GGA-PBEsol run on tetragonal BHfSiZr (space group P4/mmm, #123) finished: lowest Γ-point phonon frequency excluding acoustic modes (imaginary reported as negative) = 109.7 cm-1, ρab (phonon-limited, 300 K) = 11.52 μΩ·cm, phonon resistivity ρph parallel to c at room temperature = 11.38 μΩ·cm, electron-phonon coupling constant λ = 0.343, electron mean free path λ (300 K) = 11.19 nm
PET-OMAD-S (machine-learned potential) run on Li2PtGa (space group F-43m) finished: average volume per atom = 13.4 Å³/atom; vs expt.: volume 13.97 Å³/atom (diffraction)
GGA-PBEsol run on LuIn3 (space group Pm-3m) (remark: doubtful) finished: Fermi velocity averaged over the Fermi surface = 7.275 10⁵ m/s
GLLB-SC run on rock-salt CaSe, (001)-plane biaxial strain: +2.4%, cell clamped out of plane finished: calculated minimum direct band gap = 4.994 eV; vs expt.: unstrained CaSe (NaCl type, Fm-3m): smallest direct gap 4.9 eV (single crystal, 2 K, direct gap at X point)